crystal  symmetry  theory  result  measured
C15 NbCo₂  Fd-3m, No. 227  rev-vdW-DF2  volume 12.5 Å³ per atom  volume 12.95 Å³/atom (diffraction)
HfAu2  I4/mmm  LDA  net moment 0.00 μB per atom  -